DFT results

Task: estimate the PET-OMat-S (machine-learned potential) result for Ca6Zn5Sn (Immm).
Answer: V/N 25.7 Å^3/atom

Q: What does B3PW91 give for MgHg₂S₃ (#8)?
A: The V/N is 25.1 Å^3/atom.

Task: estimate the DFT (PBEsol) result for RuBiSb (#14).
Answer: V/N 22.2 Å^3/atom

Q: What does DFT (PBEsol) give for K3RbCd2Cl4Br4 (Amm2)?
A: The V/N is 31.3 Å^3/atom.

Task: estimate the DFT (PBEsol) result for ZrTiTe3 (P21/m).
Answer: V/N 25.3 Å^3/atom

Task: estimate the DFT (PBEsol) result for Rh₃Sn₄ (#166).
Answer: V/N 19.8 Å^3/atom

Task: estimate the HSEsol result for Ti₄GeN₂O (#38).
Answer: V/N 10.9 Å^3/atom

Task: estimate the MS-PBEl result for ScNbO₄ (#65).
Answer: V/N 12.1 Å^3/atom

Q: What does r2SCAN meta-GGA give for Hf₂TiOs (#123)?
A: The V/N is 18.4 Å^3/atom.

Q: What does DFT (PBEsol) give for Ti₂Nb₂In (#12)?
A: The V/N is 17.8 Å^3/atom.

Q: What does MACE-MPA-0 (machine-learned potential) give for Sr₂Cu₂GeSi (#99)?
A: The V/N is 22.9 Å^3/atom.

Q: What does DFT (PBEsol) give for Cs₂PtF₄Br₂ (#139)?
A: The V/N is 23.5 Å^3/atom.

Task: estimate the DFT (PBEsol) result for Ba₂Ni₂Si₃Ge (#6).
Answer: V/N 19.9 Å^3/atom

Task: estimate the DFT (PBEsol) result for AuSnSb (#61).
Answer: V/N 24.7 Å^3/atom

Q: What does DFT (PBEsol) give for K₂LiSb (#63)?
A: The V/N is 34.7 Å^3/atom.

Task: estimate the DFT (PBEsol) result for La₃Ni₂N₃P₂ (#139).
Answer: V/N 15.1 Å^3/atom

Q: What does DFT (PBEsol) give for In4Al2P3Sb3 (R3)?
A: The V/N is 27.8 Å^3/atom.

Q: What does rVV10 give for PtS2Cl2 (C2/m)?
A: The V/N is 21.3 Å^3/atom.

Q: What does DFT (PBEsol) give for LiNbO3-type MgTiO3 (R3c)?
A: The V/N is 10.2 Å^3/atom.
In the lab, MgTiO3 (R-3) shows a volume of 10.25 Å³/atom (diffraction).

Task: estimate the SevenNet-l3i5 (machine-learned potential) result for Sc₅RuAu₄ (#123).
Answer: V/N 19.3 Å^3/atom

Task: estimate the r2SCAN meta-GGA result for Ge2C (I41/amd).
Answer: V/N 15.2 Å^3/atom

Q: What does DFT (PBEsol) give for Ti₆InGaSe (#216)?
A: The V/N is 17.8 Å^3/atom.

Task: estimate the HSE06 hybrid DFT result for Sc3Zn4Sn2 (P-62m).
Answer: V/N 19.3 Å^3/atom

Q: What does r2SCAN meta-GGA give for Pt₃Ni₄ (#160)?
A: The V/N is 13.1 Å^3/atom.